Band gap, by material and method

B2 NiAl (Pm-3m). Calculations give 0.00 eV with MS2, 0.00 eV with DFT-PBE, 0.00 eV with DFT-PBEsol, 0.00 eV with DFT (LDA) and 0.00 eV with hybrid DFT (HSE06). Measurements give 0 eV (CsCl structure, metallic, no gap).

La3Ni2B2N3 (I4/mmm). Calculations give 0.00 eV with DFT-PBEsol, 0.00 eV with r²SCAN+rVV10, 0.00 eV with DFT (LDA), 0.00 eV with DFT (r2SCAN) and 0.00 eV with DFT-PBE. Experiment gives 0 eV (a metal, no gap).

W2Os (P42/mnm). Calculations give 0.00 eV with DFT (r2SCAN). Measurements give 0 eV (D8_b (FeCr type), a metal, no gap).

Cs2Hg3S4 (Ibam). Calculations give 2.83 eV with hybrid DFT (HSE06), 1.72 eV with DFT-PBEsol, 1.38 eV with vdW-DF2, 3.50 eV with PBE0 and 1.76 eV with DFT-PBE. Measurements give 2.81 eV (direct) and 2.8 eV (optical gap, roughly, at an unstated temperature).

NaCON (R-3c). Calculations give 7.19 eV with PBE0, 5.20 eV with DFT (r2SCAN) and 6.31 eV with hybrid DFT (HSE06). In the lab it is 5.06 eV (optical gap, powder, UV/Vis absorption edge).

α-ThSi2-type LaSi2. Calculations give 0.00 eV with DFT-PBEsol, 0.00 eV with PBE0, 0.00 eV with DFT (r2SCAN), 0.00 eV with DFT (LDA) and 0.00 eV with rMS-RPBEl. In the lab it is 0 eV (a metal, no gap).

kyanite (Al2SiO5) (P-1). Calculations give 7.72 eV with hybrid DFT (HSE06), 5.53 eV with DFT-PBEsol, 9.20 eV with GW (G0W0 from HSE06), 5.72 eV with DFT (LDA) and 6.63 eV with DFT (r2SCAN). In the lab it is 9.4 eV (kyanite, 300 K, normal-incidence specular reflectance).

FeB-type TiSi (Pnma). Calculations give 0.00 eV with DFT-PBE, 0.00 eV with DFT (r2SCAN), 0.00 eV with MGGAC, 0.00 eV with DFT-PBEsol and 0.00 eV with hybrid DFT (HSE06). Experiment gives 0 eV (metallic, no gap).

GdRh3C (Pm-3m). Calculations give 0.00 eV with DFT-PBEsol, 0.00 eV with MS-B86bl, 0.00 eV with DFT (r2SCAN) and 0.00 eV with PBEsol+U+SOC. Experiment gives 0 eV (metallic, no gap).

SrPt2Bi2 (P4/nmm). Calculations give 0.00 eV with r²SCAN+rVV10 and 0.00 eV with hybrid DFT (HSE06). Measurements give 0 eV (CaBe2Ge2 type, a metal, no gap).

CaI2 (P-3m1). Calculations give 5.54 eV with r²SCAN0, on the r²SCAN+rVV10 structure, 3.11 eV with DFT (LDA), 3.43 eV with vdW-DF2, 4.55 eV with hybrid DFT (HSE06) and 3.90 eV with DFT-PBE. In the lab it is 6.0 eV.

layered Li2MnO3 (C2/m). Calculations give 2.76 eV with DFT (r2SCAN), 2.94 eV with r²SCAN+U, 1.97 eV with DFT-PBE, 1.83 eV with DFT-PBEsol and 1.49 eV with DFT (LDA). In the lab it is 2.03 eV (optical gap, roughly, at an unstated temperature, from the optical absorption edge) and 2.17 eV (powder, diffuse reflectance).